Simulation summary

ordered Ge0.625Si0.375 [P3m1], at a pressure of 6 GPa by GFN1-xTB (tight binding) -> frequency of the lowest Γ-point optical mode (negative values denote imaginary frequencies) 37.77 cm⁻¹
InBNSb [P3m1] by vdW-DF-C09 -> volume per atom 18 Å3/atom
Sn2ZnCdO6 [R3] by DFT (LDA) -> enthalpy of formation -1.8 eV atom⁻¹
TaFeO4 [P2/c] by DFT-r2SCAN -> shortest Fe nearest-neighbor distance 1.975 Å
wurtzite AlP [P63mc] by GW (G0W0@PBE) -> computed energy band gap 2.8 eV [experimental value: AlP (F-43m): band gap 2.45 eV (300 K, indirect)]
GeTi3O8 [C222], constrained to the HfTi3O8 lattice by DFT-PBEsol -> mean nearest-neighbour (NN) spacing 1.950 Å, mean distance between the germanium site and the 6 closest atoms 1.940 Å
Ta2O4S [C2/m], at a pressure of 6 GPa by optB86b-vdW -> computed energy band gap 0.0 eV
GaIn2P3 [Imm2], +2.25% [010]/[001] shear strain by DFT-PBEsol (remark: without LO-TO splitting) -> maximum zone-center phonon frequency (no LO-TO splitting) 362 cm⁻¹
Ti5NbO12 [C2/m], -2.4% equibiaxial strain in (001) by GFN1-xTB (tight binding) (remark: doubtful: the average over energy may be far from the value at the Fermi level itself, and can even change the other way) -> density of electronic states g(E) within roughly 0.4 eV on either side of the Fermi level 0.302 states/eV per atom
Al3Ti2C4 [P63/mmc] by PET-MAD-S 1.6 (machine-learned potential) -> arithmetic mean of the Voigt and Reuss shear moduli 144.9 GPa, VRH-averaged elastic modulus E 340.4 GPa, second-order elastic constant C11 388.1 GPa, second-order elastic constant C12 122.1 GPa, second-order elastic constant C13 66.37 GPa, second-order elastic constant C33 305.4 GPa
ordered Sn0.2Si0.8C [I-4m2], at a pressure of 5 GPa by DFT-PBE -> volume per atom 11 Å3/atom
LiCsO [Cmcm] by MACE-MPA-0 (machine-learned potential) (remark: doubtful: it relaxed to a cell whose proportions differ from the given one's by over 8%; without LO-TO splitting) -> maximum zone-center phonon frequency (no LO-TO splitting) 845 cm⁻¹
PdMnOSe [Cm] by DFT (LDA) -> net magnetization 0.0 μ_B/atom
SnZnPt6 [P4/mmm], ε_[001] = -1.2%, uniaxial by DFT-PBEsol -> density of electronic states g(E) within roughly 0.2 eV on either side of the Fermi level 0.698 states/eV per atom, strain energy 1.024 meV per atom, uniaxial stress (tension positive) -1.709 GPa
Au2In [Amm2], +3% biaxial strain in the (001) plane, other dimensions held by DFT-PBE -> density of electronic states g(E) within roughly 0.2 eV on either side of the Fermi level 0.297 states/eV per atom, average of the two in-plane principal stresses (tension taken as positive) 5.065 GPa
AlTaW2Mo4 [R-3m] by DFT-PBEsol -> mass per unit volume 12.78 g/cm³, mean nearest-neighbour (NN) spacing 2.699 Å, lattice constant a 4.455 Å, c-axis length 21.75 Å, mean distance between the aluminum site and the 8 closest atoms 2.734 Å
TiAl2CaO6 [R32] by DFT-r2SCAN -> volume per atom 10 Å3/atom
Sn2AuPt [P-3m1] by PET-OMat-S (machine-learned potential) -> second-order elastic constant C44 25.42 GPa, ν (Hill average) 0.391, longitudinal wave velocity of the polycrystalline aggregate 3.177 km s⁻¹, transverse sound velocity vt of the polycrystalline aggregate 1.344 km s⁻¹, Debye characteristic temperature from elastic data 161.0 K
TlAuCs2I6 [P4/mmm] by DFT-PBEsol (remark: doubtful: it includes the strain energy of another functional's geometry) -> enthalpy of formation -0.9 eV atom⁻¹
HgGa [P213], ε_[001] = +2%, uniaxial by DFT-PBEsol -> density of electronic states g(E) within roughly 0.2 eV on either side of the Fermi level 0.421 states/eV per atom
pyrite PtP2 by HSE06+D3(BJ)-ATM -> computed energy band gap 1.8 eV
TaNBr [Cmmm], at 16 GPa by DFT-PBEsol -> computed energy band gap 0.0 eV
Bi8Te9 [R-3m], +0.75% equibiaxial strain in (0001) by GFN1-xTB (tight binding) -> volume per atom 31 Å3/atom [experimental value: unstrained Bi8Te9 (R-3m): volume 34.02 Å³/atom (diffraction)]
In4ThC4 [I4/m] by DFT-r2SCAN -> second-order elastic constant C13 52.63 GPa, second-order elastic constant C33 301.0 GPa, second-order elastic constant C44 32.03 GPa, ν (Hill average) 0.323, longitudinal wave velocity of the polycrystalline aggregate 4.821 km s⁻¹, transverse sound velocity vt of the polycrystalline aggregate 2.465 km s⁻¹